Computed values

Q: What does rVV10 give for PbS₂Se₂W (space group Cm)?
A: The mean Pb-site bond distance (CN = 6) is 2.963 Å.

Q: What does PBE give for Ru3Pt (space group Pmm2) (+0.8% uniaxial strain along [010])?
A: The electronic density of states near the Fermi level (within about 0.2 eV) is 1.081 states/eV per atom and the Fermi-surface average of vF is 3.900 10⁵ m/s.

Q: What does PBEsol give for hcp Pt (+3% biaxial strain parallel to (0001)) (remark: without LO-TO splitting)?
A: The ω_max(Γ) is 184 cm-1.

Q: What does PET-OMat-S (machine-learned potential) give for CaCu5-type Cu₅Sr (+3% biaxial strain parallel to (0001))?
A: The volume is 16.6 Å³/atom.
When unstrained Cu5Sr (P6/mmm) is measured, the volume is 16.21 Å³/atom (diffraction).

Task: estimate the LDA result for Au₃Co₂In₃ (space group P3m1) (uniaxial strain ∥ [0001]: +3%).
Answer: net spin moment 0.32 μB/atom

Q: What does SevenNet-0+D3(BJ) (machine-learned potential) give for ordered Hf₀.₂₅Zr₀.₇₅O₂ (space group C2/c)?
A: The GH is 55.22 GPa, the modulus of elasticity (Hill average) is 148.9 GPa, the highest Gamma-point phonon wavenumber of the calculated cell is 693.9 cm-1, the total energy with respect to the Amm2-ordered phase is -0.464 meV atom⁻¹, the Poisson's ratio νH in the Hill approximation is 0.348 and the longitudinal sound velocity vl (polycrystalline) is 5.788 km s⁻¹.

Q: What does SCAN give for MoNbS₂Se₂ (space group P3m1) (remark: doubtful: it includes the strain energy of another functional's geometry)?
A: The E_form is -0.92 eV atom⁻¹.

Q: What does PBEsol+D3 give for a two-dimensional structure of HgPbSe₂ (remark: without LO-TO splitting)?
A: The ω_max(Γ) is 186 cm-1.

Q: What does rev-vdW-DF2 give for Nb₂PtS₂Se₄ (space group P3m1)?
A: The volume is 20.9 Å³/atom.

Task: estimate the PET-OMAD-S (machine-learned potential) result for Si₄Ti₂VW (space group Pmmm).
Answer: volume 13.9 Å³/atom

Task: estimate the optB86b-vdW result for WPtS4 (space group P2/m) (at 1 GPa).
Answer: electronic density of states near the Fermi level (within about 0.2 eV) 0.460 states/eV per atom

Q: What does GW (G0W0@PBEsol) give for S₂TlY (space group R-3m)?
A: The computed minimum direct band gap is 3.351 eV.